PBEsol predicts that NaLiNb2O6 (R3) has a V/N of 11.9 Å³/atom.

PET-OMAD-S (machine-learned potential) gives Ru$_{2}$Al$_{3}$ (I4/mmm) a V/N of 13.4 Å³/atom.

As measured, unstrained K2PdBr4 (P4/mmm) has a volume of 33.79 Å³/atom (diffraction). PBEsol gives K2PdBr4 (P4/mmm) (+1% uniaxial strain along [001]) a V/N of 33.3 Å³/atom.

AM05 gives antiperovskite CdCNi$_{3}$ a V/N of 11.0 Å³/atom.